First-principles data

Calculations on CdSc2SnO6 (R3) (-0.5% uniaxial strain along [0001]) with WC yield a theoretical band gap of 2.63 eV. Calculations on calcium orthovanadate (C2) with r²SCANh yield a theoretical band gap of 4.76 eV. In experiments on Ca3V2O8 (R3c), the optical gap is 3.5 eV (fundamental absorption boundary, optical absorption). Calculations on CuFeBr$_2$I$_2$ (P1) (-2% (010) biaxial strain) with SCAN0 yield a theoretical band gap of 2.91 eV. Calculations on Y$_2$CuGe$_6$ (Amm2) with r2SCAN yield a theoretical band gap of 0.00 eV. Calculations on BiO2 (I41/amd) with HSE12 yield a theoretical band gap of 0.00 eV. Measurements on BiO2 (monoclinic, C2/c) find an optical gap of 2.0 eV (powder, UV-Vis diffuse reflectance). Calculations on chromium diboride (R$\bar{3}$m) (+1.2% (10$\bar{1}$0) biaxial strain) with PBEsol yield a theoretical band gap of 0.00 eV. As measured, unstrained CrB2 (P6/mmm) has a band gap of 0 eV (a metal, no gap). With HSE06, we obtain for B20 iron monosilicide a theoretical band gap of 1.50 eV. In the lab, it shows a band gap of 0.06 eV (cubic, approximate, below 100 K; gap closes at higher temperature). Calculations on phosphorus (R$\bar{3}$m) (under 4 GPa pressure) with DD-r²SCANH yield a theoretical band gap of 1.69 eV. Measurements on P (orthorhombic black phosphorus (A17), Cmce) at ambient pressure find a band gap of 0.35 eV. Calculations on Au$_2$SnSb (P4/mmm) (+1.6% [110] uniaxial strain) with HSE06 yield a theoretical band gap of 0.00 eV. With r2SCAN, we obtain for α-nickel molybdate (+1.6% (100) biaxial strain) a theoretical band gap of 2.28 eV. Measurements on unstrained NiMoO4 (C2/m) find a band gap of 2.2 eV. Calculations on SnSeO (P3m1) with HSE06+D3(BJ) yield a theoretical band gap of 0.00 eV. Calculations on ordered PbSe$_{0.75}$Te$_{0.25}$ (Cm) with HSE06 (remark: doubtful: the cells may differ in a second way, such as a distortion that only some of them made, so their differences needn't come from the stated change) yield a theoretical band gap of 0.55 eV.